In the lab, LaAlO3 (R-3c) shows a band gap of 5.5 eV (rhombohedral perovskite, single crystal, 300 K, VUV optical absorption). At the HSE06 hybrid DFT level, rhombohedral LaAlO3 in R-3c, no. 167 shows a calculated minimum direct energy gap of 5.377 eV.
At the r2SCAN meta-GGA level, Gd1 La1 Y10 in Cm, no. 8 shows a magnetization M of 1.19 μB/atom.
Experimentally, bulk C (diamond, Fd-3m) has a band gap of 5.47 eV. At the HSE06@PBE level, a C(001) slab in Ia-3, no. 206 (4.5 Å thick hydrogen-passivated film) shows a calculated energy gap of 3.65 eV.
At the DFT (PBEsol) level, a zircon-type BiVO4(110) slab (10.3 Å thick film) shows an ionization energy of 7.65 eV.
In the lab, Cd1 O1 (Fm-3m) shows a mean surface energy of 0.5 J/m² (rough surface enthalpy from heat of dissolution of powder, heat of solution calorimetry). At the DFT (PBEsol) level, a Cd1 O1(110) slab in F-43m, no. 216 (9.0 Å thick film) shows a γ_surf of 0.82 J/m2.
At the DFT (PBE) level, a Si1 Zr2(101) slab in I4/mcm, no. 140 (6.2 Å thick film) shows an E_vac − EF of 2.82 eV.
At the HSE06@PBE level, a neutral Si-on-Ge antisite in GeSi2N4 in P21/m (28-atom cell) shows a calculated width of the largest electronic gap close to EF of 5.053 eV and a calculated HOMO-LUMO gap of 5.053 eV.
According to DFT-LDA, a Ni1 Pd1 Si2(010) slab in Pmn2_1, no. 31 (16.1 Å thick film) (remark: doubtful: it includes the strain energy of another functional's geometry) has a γ_surf of 2.09 J/m2.
According to DFT (PBE), a zircon-type HfSiO4(110) slab (4.6 Å thick film) has a calculated minimum direct energy gap of 4.035 eV.
At the r2SCAN meta-GGA level, Co2 Pd1 Si6 in P-3m1, no. 164 shows a density of states within about 0.2 eV of the Fermi energy of 0.238 states/eV per atom.
At the MACE-MPA-0 (machine-learned potential) level, Si substituting for In (next to 3 P and 1 Sb) in In2PSb in R3m (1 in 14) shows a substitutional energy of 1.19 eV.
At the rigid-ion Morse (force field) level, a 2H delafossite CuAlO2(11-20) slab (5.8 Å thick film) shows a γ_surf of 1.34 J/m2.
According to PET-OMAD-S (machine-learned potential), Bi3 Pd2 Pt1 in R-3c, no. 167 (remark: without LO-TO splitting) has a highest-frequency Γ mode without LO–TO splitting of 179 1/cm.
According to r2SCAN meta-GGA, the (010) surface of TaW in Cmmm (13.9 Å film) has an E_vac − EF of 4.87 eV.
According to HSE06+D3(BJ), a rhombohedral Al4C3(11-20) slab in R-3m, no. 166 (5.0 Å thick film) has an ionization energy of 5.06 eV.
According to HSE06@PBE, Bi2 S1 Se2 in R-3m, no. 166 has a calculated minimum direct energy gap of 0.498 eV.
In experiments on BeS (F-43m), a = 4.86 Å (sphalerite, powder) and the density is 2.36 g/cm³ (ZnS type). At the r2SCAN meta-GGA level, zinc-blende BeS in F-43m, no. 216 shows a lattice parameter along the a axis of 4.873 Å, a theoretical density of 2.358 g/cm³, an avg. NN distance rNN of 2.110 Å and a smallest interatomic separation of 2.110 Å.
At the TPSS level, a neutral Al-on-Ga antisite (site 4 of 4) in In3Ga4AlAs8 in Pm (32-atom cell, from the pure elements) (remark: doubtful: it includes the strain energy of another functional's geometry) shows an E_f of -0.30 eV.
As measured, ZrO2 (monoclinic, P21/c) has a mean surface energy of 1.9 J/m² (surface enthalpy, derived from experimental data). At the PET-OMAD-S (machine-learned potential) level, a monoclinic ZrO2(010) slab (5.2 Å thick film) shows a γ_surf of 2.40 J/m2.
According to r²SCAN+D3(BJ)-ATM, a rock-salt HfN(001) slab in Fm-3m, no. 225 (18.2 Å thick film) has a density of states within about 0.2 eV of the Fermi energy of 0.287 states/eV per atom.
At the DFT (PBE) level, a neutral Ag-on-In antisite in Ag1 In1 Te2 in R3m, no. 160 (simulation box of 28 atoms) shows an average outward movement of the atoms coordinating the defect site of -0.054 Å and a largest displacement magnitude among host-lattice atoms of 0.102 Å.
At the DFT (PBE) level, a La1 O1 Sb1 Zn1(100) slab in P4/nmm, no. 129 (4.2 Å thick film) shows a calculated minimum direct energy gap of 0.575 eV.
At the DFT (PBE) level, ordered Hg0.5Zn0.5S in P3m1, no. 156 (remark: doubtful: it includes the strain energy of another functional's geometry) shows a formation enthalpy of -0.42 eV atom⁻¹.
At the r2SCAN meta-GGA level, the (111) surface of vacancy-ordered double perovskite Cs2TeCl6 in Fm-3m (6.2 Å film) shows an E_vac − E_CBM of 3.19 eV.
At the optB88-vdW level, a two-dimensional structure of Se3 Zr1 in P2_1/m, no. 11 (1-layer) shows an E_vac − E_CBM of 5.11 eV.
At the DFT (PBEsol) level, a neutral vacancy on the Ta sublattice in K2 Nb1 O6 Ta1 in P4/mmm, no. 123 (simulation box of 40 atoms) (remark: doubtful: the moment doesn't fit the electron count, so bands are partly filled on this k-mesh) shows a net magnetic moment of the simulation cell (spin only) of 4.878 μ_B and a largest atomic spin magnetic moment of 0.506 μ_B.
According to HSE06@PBE, a two-dimensional structure of ordered SnS1.5Se0.5 in Cm, no. 8 (3 monolayers) (remark: doubtful) has an E_vac − E_CBM of 4.90 eV.
At the HSE06 hybrid DFT level, substitutional Cd on the Bi site in a sheet of Bi2 Ge1 Te4 (biaxially strained in plane by +1%, doped at 1 in 8) shows a calculated width of the largest electronic gap close to EF of 1.072 eV and a calculated HOMO-LUMO gap of 0.000 eV.
According to DFT (PBE), a Ba2 Hf1 O4(001) slab in I4/mmm, no. 139 (6.8 Å thick film) has an E_vac − E_CBM of 1.09 eV.
At the DFT (PBEsol) level, Ge1 O3 Pt1 in Cc, no. 9 shows a lattice parameter along the a axis of 4.376 Å, a lattice constant b of 11.75 Å, a length of lattice vector c of 5.049 Å and a β angle of the conventional unit cell of 115.1 degrees.
At the DFT (PBEsol) level, the (010) surface of In2GaAl3P3As3 in Cm (18.2 Å film) shows a γ_surf of 0.78 J/m2.
According to DFT (PBEsol), a CdSb-type ZnSb(010) slab (7.7 Å thick film) has a γ_surf of 0.44 J/m2.